{"compound": "Ba₂CuSe₆Te", "space_group": "I4/m", "system": "under an applied pressure of 1 GPa", "method": "DFT-r2SCAN", "lattice constant a [Å]": 6.717, "unit-cell edge length c [Å]": 12.45, "ρ [g/cm3]": 5.555, "average nearest-neighbor distance [Å]": 2.704, "shortest bond length from Cu to its first coordination sphere [Å]": 2.378, "longest Cu–X distance (X = first-shell neighbor) [Å]": 2.378}
{"compound": "AgTaO3", "space_group": "R-3c", "system": "+1.5% uniaxial strain along [0001]", "measured": "unstrained AgTaO3 (R-3c): static permittivity 150 (powder, dielectric measurement at 1 MHz)", "method": "DFT-PBEsol", "remark": "doubtful", "static relative permittivity": 273}